MoP2 (Cmc21): calculated and measured properties

Resistivity at 300 K. Measurements give 25.78 μΩ cm (orthorhombic Cmc21, single crystal, 300 K, four-probe resistivity). Calculations give 41.12 μΩ cm with PBEsol and 39.9 μΩ cm with r2SCAN.

Bulk modulus. Experiment gives 238 GPa (equation-of-state fit to compression data). Calculations give 182 GPa with r2SCAN, 196 GPa with HSE06, 190.7 GPa with PBEsol, 167.2 GPa with SevenNet-l3i5 (machine-learned potential) and 186 GPa with r²SCAN+rVV10.

Band gap. Experiment gives 0 eV (orthorhombic Cmc21, metallic, no gap). Calculations give 0.00 eV with MS1, 0.00 eV with PBEsol+DMFT, 0.00 eV with TPSS, 0.00 eV with PBEsol, 0.00 eV with HSE06, 0.00 eV with LDA, 0.00 eV with PBE, 0.00 eV with TM, 0.00 eV with optB88-vdW, 0.00 eV with WC, 0.00 eV with r2SCAN, 0.00 eV with AM05, 0.00 eV with HSE12s and 0.00 eV with PBEsol+SOC.